DFT results

We ran HSE06+D3(BJ) on HgSe [Pnma] and found that its computed bandgap energy is 0.8 eV. Measurements on HgSe (F-43m) find a band gap of 0.0 eV (zero-gap material).
When K2NiF4-type Ca2O4Si [I4/mmm] is calculated with v2-sregTM, the computed bandgap energy is 4.4 eV.
When zinc-blende GaN [F-43m] is calculated with RS-DDH, the computed bandgap energy is 3.1 eV. Measurements on it find a band gap of 3.27 eV (zincblende, direct).
We ran vdW-DF-cx on Be2HgSSe2 [Cmc2_1] and found that its computed bandgap energy is 1.9 eV.
When ordered In0.25Al0.75P0.5As0.5 [P-4m2] ([110] axis strained uniaxially by -1%) is calculated with hybrid DFT (HSE06), the computed bandgap energy is 2.0 eV.
We ran hybrid DFT (HSE06) on SiTaTi [P-62m] and found that its computed bandgap energy is 0.0 eV.
We ran WC on α-SSn (-0.75% (001) biaxial strain) and found that its computed bandgap energy is 0.9 eV. In experiments on unstrained SSn (alpha-SSn, orthorhombic Pnma), the band gap is 1.05 eV.
When La2OTe2 [Ibam] is calculated with evGW0@r2SCAN, the computed bandgap energy is 1.0 eV.
When AsF6NS2 [C2/m] (pressurized to 1.5 GPa) is calculated with HISS, the computed bandgap energy is 3.5 eV.
When BaSr2Te4Zn [P2/m] is calculated with DFT-PBEsol, the computed bandgap energy is 0.4 eV.
We ran DFT (r2SCAN) on AlCuW2 [Pmmm] (in the Ti2CuAl lattice) and found that its computed bandgap energy is 0.0 eV.
We ran HSE06+D3(BJ) on ordered In0.75Ga0.25Te0.5Se0.5 [R3m] (sheared by +0.75% between the [1-100] and [11-20] axes) and found that its computed bandgap energy is 0.5 eV.
When HfMg [P4/nmm] is calculated with AM05, the computed bandgap energy is 0.0 eV.
We ran hybrid DFT (HSE06) on Rb2FCl [R-3m] and found that its computed bandgap energy is 6.2 eV.
When ordered Sc0.5In0.25Al0.25N [P2/m] is calculated with DD-r2SCANH, the computed bandgap energy is 2.7 eV.
When Ca6O8Sn [Fm-3m] (pressurized to 4.5 GPa) is calculated with TPSSh, the computed bandgap energy is 4.6 eV.
We ran r2SCAN+SOC on Ga2Pd [Fm-3m] and found that its computed bandgap energy is 0.0 eV.
We ran r2SCAN-L on SSe3SnTa [P3m1] and found that its computed bandgap energy is 0.0 eV.
When ordered Ga2Se2.5S0.5 [Cm] is calculated with evGW@r2SCAN, the computed bandgap energy is 2.4 eV.
We ran r2SCAN+D3(BJ)-ATM on ClHN2Sr4 [R-3m] and found that its computed bandgap energy is 2.2 eV.
When AlTe [R3m] (pressurized to 8 GPa) is calculated with HSE06+D3(BJ), the computed bandgap energy is 0.7 eV.
We ran AM05 on Ge2Se6Sn [C2/c] and found that its computed bandgap energy is 1.2 eV.
We ran OFR2 on C3Ge4Pb [P3m1] and found that its computed bandgap energy is 0.0 eV.
When rhombohedral GeTe (pressurized to 2 GPa) is calculated with hybrid DFT (HSE06), the computed bandgap energy is 0.6 eV. When GeTe (R3m) at ambient pressure is measured, the optical gap is 0.8 eV (crystalline, approximate absorption edge, probably Burstein-shifted above the true gap).